DFT results

## Zn6HgTe7 [R3m, rhombohedral]
Stillinger-Weber (force field) results
elastic modulus C44: 16.82 GPa
ν (Hill average): 0.331
longitudinal acoustic velocity (polycrystalline average): 3.523 km/s
polycrystalline shear wave velocity: 1.770 km/s
Debye temperature (elastic): 192.2 K

## Mg6S4SeTe [P3m1, trigonal]
SevenNet-0 (machine-learned potential) results
elastic modulus C44: 13.95 GPa
ν (Hill average): 0.342
longitudinal acoustic velocity (polycrystalline average): 5.065 km/s
polycrystalline shear wave velocity: 2.483 km/s
Debye temperature (elastic): 282.4 K

## CaZn2O3 [P3m1, trigonal]
SevenNet-0 (machine-learned potential) results
elastic modulus C44: 13.13 GPa
ν (Hill average): 0.401
longitudinal acoustic velocity (polycrystalline average): 5.539 km/s
polycrystalline shear wave velocity: 2.249 km/s
Debye temperature (elastic): 313.4 K

## NbPbS2 [P63/mmc]
GGA-PBE results
elastic modulus C44: 7.46 GPa
ν (Hill average): 0.335

## antifluorite Rh2As
optB86b-vdW results
elastic modulus C44: 53.10 GPa
ν (Hill average): 0.339
longitudinal acoustic velocity (polycrystalline average): 5.499 km/s
polycrystalline shear wave velocity: 2.717 km/s
Debye temperature (elastic): 364.2 K

## TaNbVN3 [P3m1, trigonal]
PET-OMat-S (machine-learned potential) results
elastic modulus C44: 182.7 GPa
ν (Hill average): 0.228
longitudinal acoustic velocity (polycrystalline average): 7.814 km/s
polycrystalline shear wave velocity: 4.640 km/s
Debye temperature (elastic): 703.5 K

## SnSi5 [P3m1, trigonal]
GFN1-xTB (tight binding) results
elastic modulus C44: 30.51 GPa

## RbC8 (rubidium graphite) [P6/mmm, hexagonal]
PET-MAD-S 1.6 (machine-learned potential) results
elastic modulus C44: 1.09 GPa

## In2Ga3AlSb6 [P3m1, trigonal]
PET-OMAD-S+D3(BJ) (machine-learned potential) results
elastic modulus C44: 20.36 GPa
ν (Hill average): 0.301
empirical-model Hv: 3.513 GPa
longitudinal acoustic velocity (polycrystalline average): 3.816 km/s
polycrystalline shear wave velocity: 2.037 km/s
Debye temperature (elastic): 219.2 K

## Co3Cu4Ga [P3m1, trigonal]
SevenNet-0 (machine-learned potential) results
elastic modulus C44: 27.27 GPa

## RbKCd2F6 [P4/mmm, tetragonal]
SevenNet-l3i5 (machine-learned potential) results
elastic modulus C44: 15.68 GPa
ν (Hill average): 0.321
longitudinal acoustic velocity (polycrystalline average): 4.492 km/s
polycrystalline shear wave velocity: 2.306 km/s
Debye temperature (elastic): 293.1 K

## Ni2AuSn [Fm-3m, cubic]
LDA results
elastic modulus C44: 76.71 GPa
ν (Hill average): 0.419

## Pt8In2Te [P4/mmm]
MACE-MPA-0 (machine-learned potential) results
elastic modulus C44: 48.52 GPa

## fluorite-type Al2Cu
GGA-PBE results
elastic modulus C44: 61.28 GPa
ν (Hill average): 0.262
longitudinal acoustic velocity (polycrystalline average): 6.437 km/s
polycrystalline shear wave velocity: 3.657 km/s
Debye temperature (elastic): 478.4 K
experimental value: Al2Cu (I4/mcm): Poisson's ratio 0.34 (4.2 K, ultrasonic pulse-echo), Debye temperature 402 K (single crystal, from elastic constants, pulse-echo-overlap elastic constants at 4.2 K)

## CsKF2 [P4/mmm]
PET-MAD-S 1.6 (machine-learned potential) results
elastic modulus C44: 6.29 GPa

## InAl3O6 [R3]
SevenNet-0+D3(BJ) (machine-learned potential) results
elastic modulus C44: 91.08 GPa
ν (Hill average): 0.284
longitudinal acoustic velocity (polycrystalline average): 8.130 km/s
polycrystalline shear wave velocity: 4.463 km/s
Debye temperature (elastic): 699.0 K